Mn2S4Sn (space group No. 74) by r²SCAN -> calculated electronic band gap 0.0 eV
CaLi2NpS4 (space group No. 119) by HSE06 -> calculated electronic band gap 2.4 eV
F8Hg2V (space group No. 12) by r2SCAN+U -> calculated electronic band gap 1.6 eV
F6InNb (space group No. 166) by HSE06 -> calculated electronic band gap 4.7 eV
CoCu6O8 (space group No. 225) by HSE06 -> calculated electronic band gap 0.3 eV
B2Rb2S7 (space group No. 15) by HSE06 -> calculated electronic band gap 3.8 eV
Sb2U (space group No. 129) by HSE06 -> calculated electronic band gap 0.0 eV [experiment: band gap = 0 eV (a metal, no gap)]
As2Fr2MnNa (space group No. 72) by HSE06 -> calculated electronic band gap 0.0 eV
zincblende CoO by HSE06 -> calculated electronic band gap 2.4 eV
ordered K0.6Na0.4I (space group No. 71) by HSE06 -> calculated electronic band gap 4.8 eV
ScCoIn (space group Pnma) by r²SCAN -> calculated electronic band gap 0.0 eV
RbAgPtF6 (space group P312) by HSE06 -> calculated electronic band gap 4.3 eV
CmCl3 (space group P63/m) by HSE06 -> calculated electronic band gap 5.6 eV
Br5CGd3 (space group No. 2) by HSE06 -> calculated electronic band gap 1.0 eV
B2GeRu5Zr2 (space group No. 127) by r²SCAN -> calculated electronic band gap 0.0 eV
K2LiAgCl4 (space group Imma) by HSE06 -> calculated electronic band gap 4.7 eV
tetragonal scheelite BiO4V by HSE06 -> calculated electronic band gap 3.3 eV
ordered W0.5Mo0.5Te1.5Se0.5 (space group No. 187) by r2SCAN+rVV10 -> calculated electronic band gap 0.2 eV
As2BeCs2K2 (space group No. 166) by HSE06 -> calculated electronic band gap 1.7 eV
Mo2SiV (space group No. 131) by r²SCAN -> calculated electronic band gap 0.0 eV
Cl4Np (space group No. 12) by HSE06 -> calculated electronic band gap 2.8 eV
GeNSc4Sn (space group No. 63) by r²SCAN -> calculated electronic band gap 0.0 eV
In2PdRu (space group No. 123) by HSE06 -> calculated electronic band gap 0.0 eV
Ba2Cu3RhF12 (space group R-3m) by r²SCAN -> calculated electronic band gap 0.0 eV